Ta5Ga3 [I4/mcm] / DFT (r2SCAN) / formation energy per atom: -0.33 eV/atom; vs lab value: formation enthalpy = -226.4 kJ/mol (powder, direct synthesis calorimetry at 1373 K)
Zn(IO3)2 [P21, #4] / DFT (r2SCAN) / energy separation between the two highest valence bands: 0.02 eV
Mo4AlGeC2 [P-6m2, #187] / DFT (r2SCAN) / formation energy per atom: -0.10 eV/atom
NiC6N2H4Br2 [Pmc21, #26] / r²SCAN+rVV10 / on-site magnetic moment m_Ni: 1.52 μ_B
V6Mo5Co [Immm, #71] / DFT (r2SCAN) / formation energy per atom: -0.11 eV/atom
Sc3Co8Sn [P3m1, #156] / DFT (r2SCAN) / magnetization M: 0.94 μB/atom
SrRuAl11 [C2/m, #12] / DFT (r2SCAN) / second-order elastic constant C44: 48.7 GPa / second-order elastic constant C55: 51.0 GPa / second-order elastic constant C66: 60.2 GPa / second-order elastic constant C15: -2.7 GPa / second-order elastic constant C25: -9.4 GPa / second-order elastic constant C35: 3.5 GPa
BaSrAuN [Cmcm, #63] / r²SCAN+rVV10 / size of the Sr NMR quadrupolar coupling CQ: 74.2 MHz / highest nuclear quadrupole resonance frequency of strontium: 12.4 MHz / electric field gradient Vzz at N: 0.45 ×10²¹ V/m² / (Vxx − Vyy)/Vzz at the N site: 0.71 / size of the N NMR quadrupolar coupling CQ: 0.224 MHz / highest nuclear quadrupole resonance frequency of nitrogen: 0.208 MHz